Simulation summary

r²SCAN+rVV10 gives MnGaP2O8 (C2, monoclinic) a ΔE_f of -2.28 eV per atom.

optB86b-vdW predicts that Ti4CuAl3 (P4/mmm, tetragonal) has a ΔE_f of -0.34 eV per atom.

optB88-vdW gives Mg2Pb3S3Se2 (R-3m, rhombohedral) a ΔE_f of -0.98 eV per atom.

LDA gives Ba2MgCl6 (P-62m, hexagonal) (remark: doubtful: it includes the strain energy of another functional's geometry) a ΔE_f of -2.43 eV per atom.

LDA predicts that CdSnGeO5 (C2/c, monoclinic) (remark: doubtful: it includes the strain energy of another functional's geometry) has a ΔE_f of -1.80 eV per atom.

HSE06 gives KSc2NbO6 (C2/m, monoclinic) a ΔE_f of -3.03 eV per atom.

PBEsol predicts that vanadium aluminum carbide (R-3m, rhombohedral) has a ΔE_f of -0.49 eV per atom. In the lab, V2AlC (P63/mmc) shows a formation enthalpy of -188.3 kJ/mol (298 K, from measured equilibrium temperature).

r2SCAN gives Sc3TiN4 (Cmmm, orthorhombic) a ΔE_f of -2.14 eV per atom.

MACE-MPA-0 (machine-learned potential) predicts that LaPt2Cd2 (I4/mmm) has a ΔE_f of -0.72 eV per atom.

r2SCAN predicts that TiWS2Te2 (P3m1, trigonal) (remark: doubtful: it includes the strain energy of another functional's geometry) has a ΔE_f of -0.73 eV per atom.

SCAN gives CaAc2O4 (I4/mmm, tetragonal) (remark: doubtful: it includes the strain energy of another functional's geometry) a ΔE_f of -3.32 eV per atom.

r²SCAN+D3(BJ)-ATM gives LuAs2O4Cl (P4/mmm, tetragonal) a ΔE_f of -1.93 eV per atom.

PET-OMat-S (machine-learned potential) gives V3Al (P4/mmm, tetragonal) a ΔE_f of -0.16 eV per atom.

PBEsol gives Ba2ZnCd (P4/mmm, tetragonal) a ΔE_f of -0.21 eV per atom.

LAK gives PbB2HfSe6 (R-3, rhombohedral) a ΔE_f of -0.56 eV per atom.

PET-OMAD-S (machine-learned potential) predicts that Nb2MoRu (P4/mmm, tetragonal) has a ΔE_f of -0.22 eV per atom.

PBEsol gives GaAlSb2 (Pmm2, orthorhombic) a ΔE_f of -0.12 eV per atom.

SevenNet-0 (machine-learned potential) predicts that strontium hexafluorotitanate (R-3m, rhombohedral) has a ΔE_f of -3.59 eV per atom.

r2SCAN gives Sc3Ti2GaCo6 (Immm, orthorhombic) (remark: doubtful) a ΔE_f of -0.36 eV per atom.

LDA gives gallium(III) sulfide (Cmc2_1, orthorhombic) a ΔE_f of -0.73 eV per atom. Experimentally, Ga2S3 (Cc) has a formation enthalpy of -122.8 kcal/mol (298 K).

HSE06 predicts that GaAl3As3Sb (Cm, monoclinic) has a ΔE_f of -0.49 eV per atom.

MACE-MPA-0 (machine-learned potential) predicts that CaMg2Cu2 (I4/mmm, tetragonal) has a ΔE_f of -0.10 eV per atom.

r2SCAN predicts that Ti2Mo (I4/mmm) has a ΔE_f of -0.05 eV per atom.

r2SCAN gives Na4AlInI6 (C2/m, monoclinic) a ΔE_f of -1.16 eV per atom.